## Sb2Se3 (P-3m1)
r2SCAN+rVV10 results
mass per unit volume: 5.75 g/cm3
energy relative to competing phases: 21 meV per atom
cohesion energy: 2.99 eV atom⁻¹
experimental value: Sb2Se3 (Pnma): cohesive energy 2.82 eV per atom (heats of formation); Sb2Se3 (orthorhombic, Pnma): density 5.81 g/cm³ (298 K)

## Ti2BS (P6_3/mmc)
DFT (r2SCAN) results
compression modulus: 161 GPa

## TlCu2TaTe4 (C2), temperature: 600, bands: hse06, carriers: holes, doping: 19
AMSET without the carriers' screening of phonons (r2SCAN's bands fitted to HSE06's, with spin-orbit coupling) results
AMSET-calculated hole mobility μ_h at 600 K: 6 cm2/V·s
second-best-axis μ_p at 600 K computed with AMSET: 7 cm2/V·s
relative contribution of polar optical phonons to hole scattering in the pure crystal at 600 K: 98 %
inverse hole lifetime due to polar phonons in the impurity-free crystal at 600 K: 280.9 per ps
AMSET carrier mobility at a p-type doping level of 10¹⁹ cm⁻³ and T = 600 K: 6 cm2/V·s
p-type conductivity at p = 10¹⁹ cm⁻³ and 600 K (AMSET): 9 S/cm

## HfB2O5 (P21/c), temperature: 300
DFT (r2SCAN) results
largest principal value of the r2SCAN BTE lattice thermal conductivity tensor at 300 K: 15.85 W m⁻¹ K⁻¹
Tr(κ_L)/3 of the isotopically pure material at 300 K (BTE, r2SCAN functional): 13.30 W m⁻¹ K⁻¹
four-phonon scattering rate of heat-carrying phonons normalized to their total rate at 300 K (Boltzmann equation, r2SCAN functional): 2.1 %
phonon MFP at 50% of cumulative κ_L at 300 K from the Boltzmann transport equation with r2SCAN: 133.8 nm
lattice thermal conductivity along the a axis at 300 K from the Boltzmann transport equation with r2SCAN: 14.09 W m⁻¹ K⁻¹
κ_ph(300 K) parallel to b from the Peierls–Boltzmann equation at the r²SCAN level: 11.83 W m⁻¹ K⁻¹

## NaScS2 (R-3m), (10-17) surface
DFT (r2SCAN) results
E_surf: 0.56 J/m2

## orthorhombic InS
DFT (r2SCAN) results
calculated Kane energy E_P of the lowest direct interband transition: 2.46 eV

## Cs2I4O11 (P1)
hybrid DFT (HSE06) results
calculated bandgap energy: 4.38 eV

## Be2GeSiAs4 (I-4)
hybrid DFT (HSE06) results
heat of formation: -0.27 eV atom⁻¹

## K6CdTl6Pb6 (R-3)
DFT (r2SCAN) results
heat of formation: -0.23 eV atom⁻¹

## TbAl2Ge2 (P-3m1)
DFT (r2SCAN) results
volume: 20.7 Å³ per atom
experimental value: volume 20.72 Å³/atom (diffraction)

## Lu4HfGeSiO12 (C2), temperature: 300
Boltzmann equation in PET-MAD, on a structure that the potential relaxed and DFT didn't results
average κ_L at 300 K (MLIP, BTE): 11.26 W m⁻¹ K⁻¹
lattice contribution to the thermal conductivity at 300 K, maximum over all directions (Boltzmann transport, machine-learnt potential): 12.77 W m⁻¹ K⁻¹
lattice thermal conductivity along the least conductive direction at 300 K (BTE, machine-learned potential): 10.21 W m⁻¹ K⁻¹
highest-to-lowest directional ratio of lattice thermal conductivity κ_l at 300 K obtained by solving the BTE with a machine learning potential (MLP): 1.25
average lattice thermal conductivity without isotope scattering at 300 K from the Boltzmann transport equation with a machine-learned interatomic potential: 11.32 W m⁻¹ K⁻¹
MLIP-BTE average phonon linewidth normalized by frequency at 300 K: 1.35 %

## CaAu4Zn2 (I4/mmm)
DFT (r2SCAN) results
lowest principal value of ρ_e-ph at 300 K from the r2SCAN functional: 17.48 μΩ·cm
resistivity anisotropy ρ_max/ρ_min (r2SCAN): 1.00
Ziman resistivity ρ_e-ph at T = 77 K (r²SCAN): 3.86 μΩ·cm
temperature coefficient of the phonon-limited resistivity at 300 K in r2SCAN: 0.342 % per K
electron transport lifetime τ_tr at 300 K (Drude model, r2SCAN): 8.3 fs
plasma energy ħω_p (r2SCAN): 5.81 eV

## Sn3TeS5 (I2_12_12_1)
r2SCAN+rVV10 results
volume: 29.5 Å³ per atom

## ScZrPd6 (Fm-3m)
r2SCAN, harmonic results
r2SCAN wavenumber of the lowest Γ-point optical phonon (negative when imaginary): 86 cm^-1
highest zone-centre mode frequency from r²SCAN, neglecting LO–TO splitting: 215 cm^-1
r2SCAN frequency of the softest cell-doubling mode (imaginary shown as negative): 78 cm^-1
wavenumber of the largest imaginary mode at the r²SCAN level (written as negative, 0 if absent): 0 cm^-1
highest lattice vibrational frequency from the r2SCAN meta-GGA: 226 cm^-1
mean phonon wavenumber at the r²SCAN level: 147 cm^-1

## LiMg2Al3Te7 (C2)
DFT (r2SCAN) results
volume: 32.0 Å³ per atom

## GdScWO6 (Pna2_1)
hybrid DFT (HSE06) results
heat of formation: -3.07 eV atom⁻¹

## TlBaLaSi3O9(010) surface (P-1)
DFT (r2SCAN) results
ionisation energy: 5.93 eV

## BiNb3SbTe5(311) surface (Fmm2)
r2SCAN+rVV10 results
remark: may be polar
E_surf: 1.09 J/m2

## Fe2CrTi2O8 (Pc)
r2SCAN+U with the gap of HSE06, with independent particles results
extinction coefficient κ of the film at a wavelength of 193 nm: 1.33
n (film, λ = 193 nm): 2.17

## K2NaAu2 (P4_2/mnm)
DFT (r2SCAN) results
heat of formation: -0.24 eV atom⁻¹

## P4O6Se(011) surface (P2_1/c)
r2SCAN+rVV10 results
ionisation energy: 6.25 eV

## Th3P4-type Ti3N4(100) surface (I-43d)
DFT (r2SCAN) results
E_surf: 1.57 J/m2

## KTcO3 (Pm-3m)
r2SCAN+rVV10 results
maximum on-site magnetic moment: 0.69 μB
saturation magnetisation μ_0M_s: 0.00 T
magnitude of the spin polarization at the Fermi level: 0.00 %
FM stabilisation energy against the most favourable competing order: -29 meV per magnetic atom

## Mg4ZrN4 (P-1)
r2SCAN, at 300 K with vibrations results
r2SCAN volume at 300 K including vibrational effects: 12.95 Å³ per atom